DFT results

BaIrPtO6 in #149, +1% biaxial strain in the (0001) plane, other dimensions held / DFT-HSE06 / nearest-neighbor distance averaged over all atoms: 2.034 Å / shortest Pt–X distance (X in the first shell): 2.007 Å / longest Pt bond length in the first coordination shell: 2.007 Å
YLuLa2O6 in P-3m1 / SG4 / volume: 16.4 Å^3/atom
Re3Se2Te4 in #187 / vdW-DF2 / density of electronic states g(E) within roughly 0.2 eV on either side of the Fermi level: 0.963 states/eV per atom / spin polarization near EF: 15.51 % / maximum spin magnetic moment on a single atom: 0.512 μB
YIr3Si2 in #191 / PET-OMat-S (machine-learned potential) / lowest zone-centre optic mode frequency (negative when imaginary): 52.72 cm^-1
Ta3VMn4Co8 in #221, +1.5% biaxial strain in the (111) plane / optB86b-vdW / net spin moment: 1.45 μB/atom
TlC4O2F2 in #2, +1.5% uniaxial strain along [010], other dimensions held / DFT-HSE06 (remark: doubtful: it relaxed to a cell whose proportions differ from the given one's by over 8%) / calculated energy gap: 4.47 eV
SnGeSeTe in R-3m, R-3m order with 38% unlike pairs / DFT-r2SCAN / crystal density: 6.134 g/cm³ / nearest-neighbor distance averaged over all atoms: 2.943 Å / a-axis length: 4.238 Å / cell length c: 83.11 Å
Nb2Re2S7Te in Pm, +1% uniaxial strain along [010] / HISS / electron band mass: 0.84 m_0
LaFeO3 in #127 / MACE-MPA-0 (machine-learned potential) / volume: 12.5 Å^3/atom [expt.: LaFeO3 (Pnma): volume = 12.10 Å³/atom (50 K, diffraction)]
CuPdAgIn in #25 / SevenNet-0 (machine-learned potential) (remark: without LO-TO splitting) / ω_max(Γ): 176 cm^-1
TaW3Mo4Ru4Pt4 in #71, -1.5% biaxial strain in the (001) plane / DFT-HSE06 / volume: 14.5 Å^3/atom
L21 Co2MnGa / DFT-PBEsol / total energy with respect to the P4/mmm structure (form 1): -67.28 meV atom⁻¹ / Voigt-Reuss-Hill Poisson ratio ν_VRH: 0.309 / longitudinal wave speed cL in a polycrystal: 6.204 km/s / transverse sound velocity vt of the polycrystalline aggregate: 3.264 km/s / elastic Debye temperature θD: 486.1 K [expt.: Debye temperature = 360 K (L21 full Heusler, single crystal, calorimetric, specific heat)]
In2Ga3Al2P7 in #160, -1.5% uniaxial strain along [1-100] / DFT-PBEsol / electron band mass: 0.38 m_0
Nb2MnFeIr2Al2 in P-4m2 / DFT-r2SCAN / formation energy: -0.55 eV atom⁻¹
ordered LaLiHf0.5Zr0.5Pt2 in #21 / HSEsol+SOC / density of electronic states g(E) within roughly 0.2 eV on either side of the Fermi level: 0.508 states/eV per atom
Ba2ZnWO6 in #225 / SevenNet-l3i5 (machine-learned potential) / shear modulus (VRH average): 44.37 GPa / polycrystalline Young's modulus (Hill): 118.8 GPa / elastic stiffness c11: 151.6 GPa / elastic stiffness c12: 107.9 GPa / elastic stiffness c44: 71.05 GPa / Voigt-Reuss-Hill Poisson ratio ν_VRH: 0.338
FeCo4Pt in #191, +4.5% shear strain between [0001] and [11-20] / DFT-r2SCAN / net spin moment: 1.81 μB/atom
orthorhombic PdSn, +0.75% uniaxial strain along [100] / PET-MAD-S 1.6 (machine-learned potential) / energy relative to the unstrained structure: 0.190 meV atom⁻¹ / σ_uniaxial (tensile > 0): 0.418 GPa
Ti2Pt3S4Se6 in #156, at 4 GPa / rev-vdW-DF2 / density of electronic states g(E) within roughly 0.4 eV on either side of the Fermi level: 0.401 states/eV per atom
Ga2Se2Te in #109, +0.5% biaxial strain in the (100) plane / MACE-MPA-0 (machine-learned potential) / energy relative to the unstrained structure: 0.252 meV atom⁻¹ / mean in-plane stress (negative in compression): 0.268 GPa
MgYPd in #189 / DFT-HSE06 (remark: doubtful: it includes the strain energy of another functional's geometry) / formation energy: -0.79 eV atom⁻¹
Ta4MoSSe9 in #160 / rVV10 / formation energy: -0.74 eV atom⁻¹
Mg2CrTaN4 in #10, -1.5% uniaxial strain along [100] / DFT-HSE06 / calculated energy gap: 1.59 eV
RuCo2Pt5Ni2 in P2/m / DFT-HSE06 / density of electronic states g(E) within roughly 0.2 eV on either side of the Fermi level: 0.335 states/eV per atom / spin polarization near EF: -5.57 % / maximum spin magnetic moment on a single atom: 2.466 μB
RhNiCuPt2 in #156, at 3 GPa / BEEF-vdW / density of electronic states g(E) within roughly 0.2 eV on either side of the Fermi level: 1.235 states/eV per atom / spin polarization near EF: -19.32 % / maximum spin magnetic moment on a single atom: 0.957 μB
Mg2Zn3S3Te2 in R3m / DFT-r2SCAN / electron band mass: 0.23 m_0
KNaPuCl6 in #8, +2% biaxial strain in the (001) plane / DFT-r2SCAN / net spin moment: 0.44 μB/atom
NbMoGa6 in #123 / MACE-MPA-0 (machine-learned potential) / shear modulus (VRH average): 70.53 GPa / polycrystalline Young's modulus (Hill): 181.1 GPa / elastic stiffness c11: 227.0 GPa / elastic stiffness c12: 163.4 GPa / elastic stiffness c13: 65.39 GPa / elastic stiffness c33: 228.6 GPa
Y2SnTe4 in #2, C2/m order / DFT-HSE06 / a-axis length: 4.394 Å / b: 7.632 Å / cell length c: 8.548 Å / crystal density: 5.361 g/cm³ / nearest-neighbor distance averaged over all atoms: 3.065 Å
Mg4ZnS5 in R3m, -0.75% uniaxial strain along [11-20] / DFT-PBEsol / directional harmonic mean hole mass ⟨1/mh*⟩⁻¹: 0.672 m_0 / energy relative to the unstrained structure: 0.260 meV atom⁻¹ / σ_uniaxial (tensile > 0): -0.449 GPa
C5H8NO3PS in P21/c, at 4.5 GPa / HSE06+D3(BJ) (remark: doubtful) / electron band mass: 5.17 m_0
Na2CuSnCl6 in R3 / DFT-PBEsol (remark: without LO-TO splitting) / ω_max(Γ): 237 cm^-1